DFT-PBEsol run on Mg2CaP2O8 [R-3] finished: arithmetic mean of the Voigt and Reuss shear moduli = 48.77 GPa, E_VRH = 122.7 GPa, elastic constant C11 = 211.3 GPa, elastic constant C12 = 86.69 GPa, elastic constant C13 = 48.01 GPa
DFT-HSE06 run on In2Ag2MgSr [P-3m1], sheared by +4.5% between the [1-100] and [0001] axes (remark: without LO-TO splitting) finished: highest optical phonon frequency at Γ = 185 cm^-1
DFT-r2SCAN run on HfGe3Si2N8 [R3m] finished: lowest optical phonon frequency at Γ (imaginary shown as negative) = 141.6 cm^-1, lattice thermal conductivity perpendicular to the c axis at 300 K = 10.98 W/m-K
DFT-PBEsol run on GaIrRuV [F-43m] finished: mean atomic volume = 13.4 A^3/atom
DFT-PBEsol run on Mo2Ta3Nb4 [P-3m1] finished: ρ(300 K) = 15.6 uOhm cm
DFT-r2SCAN run on Ba3Sb2 [P-3m1], in the unit cell of Ba3Bi2 finished: average nearest-neighbor distance = 3.588 angstrom, average distance from the Sb site to its 8 nearest neighbors = 3.699 angstrom
r²SCAN+rVV10 run on Ti2S3Se [Pm] finished: formation enthalpy = -1.53 eV/atom
DFT-r2SCAN run on ScTiAl4 [F-43m], on the lattice of ScHfAl4 finished: lowest optical phonon frequency at Γ (imaginary shown as negative) = 147.9 cm^-1
DFT-HSE06 run on chalcopyrite SnBeAs2 [I-42d] finished: theoretical band gap = 1.37 eV
DFT-PBEsol run on V6SiAs [Pm-3] finished: theoretical band gap = 0.00 eV
PET-OMat-S (machine-learned potential) run on W3Mo3Rh2 [P-4m2] (remark: without LO-TO splitting) finished: highest optical phonon frequency at Γ = 237 cm^-1
vdW-DF run on α-Ti, biaxially strained by +1.2% in the (10-10) plane (remark: without LO-TO splitting) finished: highest optical phonon frequency at Γ = 162 cm^-1
rev-vdW-DF2 run on Au2KRbSeS [Amm2], biaxially strained by -1% in the (001) plane finished: theoretical band gap = 1.76 eV
DFT (LDA) run on Zn2MgSeTe2 [P3m1] finished: lowest optical phonon frequency at Γ (imaginary shown as negative) = 36.43 cm^-1
rev-vdW-DF2 run on Ba2CuZn [R3m] finished: density of states within about 0.2 eV of the Fermi energy = 0.862 states/eV per atom, ⟨vF⟩ = 3.817 10⁵ m/s
DFT-PBEsol run on Sc2Cu2C [R-3m] finished: lowest optical phonon frequency at Γ (imaginary shown as negative) = 91.84 cm^-1
SevenNet-l3i5 (machine-learned potential) run on Sc4CS2 [Cmmm] finished: formation enthalpy = -1.29 eV/atom
r²SCAN+SOC run on AuLi2Ge [F-43m] finished: mean atomic volume = 14.6 A^3/atom [expt.: volume = 14.68 Å³/atom (diffraction)]
DFT-PBEsol run on Al2Cu2SeSTe2 [C2], +3% uniaxial deformation along [010] (remark: doubtful) finished: direction-averaged optical dielectric constant = 9.202, orientationally averaged refractive index in the long-wavelength limit = 3.034
DFT-HSE06 run on Sc4As3S [Cmmm] finished: mean atomic volume = 19.7 A^3/atom
SCAN+rVV10 run on InCdSbTe [R3m] finished: mean atomic volume = 34.4 A^3/atom
DFT-PBEsol run on LaCu3Si [P4mm] finished: mean atomic volume = 16.7 A^3/atom
DFT-PBEsol run on Zn2Sn2As3Sb [C2] (remark: without LO-TO splitting) finished: highest optical phonon frequency at Γ = 235 cm^-1
PET-OMAD-S (machine-learned potential) run on Pd2InAu [Pmm2] finished: mean atomic volume = 16.4 A^3/atom
DFT-r2SCAN run on Heusler SnPd2Sc [Fm-3m], +2% uniaxial deformation along [001] finished: theoretical density = 8.925 g/cm³, average nearest-neighbor distance = 2.834 angstrom, shortest Sn–neighbor distance in the first coordination shell = 2.834 angstrom, longest Sn–neighbour distance in the first coordination sphere = 2.834 angstrom, average transverse strain = -0.885 %
DFT (LDA) run on Bi2SeS [R3m] finished: formation enthalpy = -0.16 eV/atom
PET-MAD-S 1.6 (machine-learned potential) run on VZrAs [Fmmm] finished: highest Gamma-point phonon wavenumber of the calculated cell = 286.7 cm^-1
DFT-HSE06 run on Al4FeHf3 [P4/mmm] finished: theoretical band gap = 0.00 eV
PET-MAD-S 1.6+D3(BJ) (machine-learned potential) run on AgInCl4 [I-4], at 1.5 GPa finished: mean atomic volume = 26.1 A^3/atom
SevenNet-l3i5 (machine-learned potential) run on LiKSO4 [I-4] finished: mean atomic volume = 16.5 A^3/atom [expt.: LiKSO4 (P63): volume = 14.12 Å³/atom (diffraction)]
PET-OMAD-S (machine-learned potential) run on LuYB2 [P-1] finished: B0 = 82 GPa
rVV10 run on Ge2P2Te5 [P-3m1] finished: arithmetic mean of the Voigt and Reuss shear moduli = 27.15 GPa, E_VRH = 66.83 GPa, elastic constant C11 = 91.88 GPa, elastic constant C12 = 21.55 GPa, elastic constant C13 = 27.61 GPa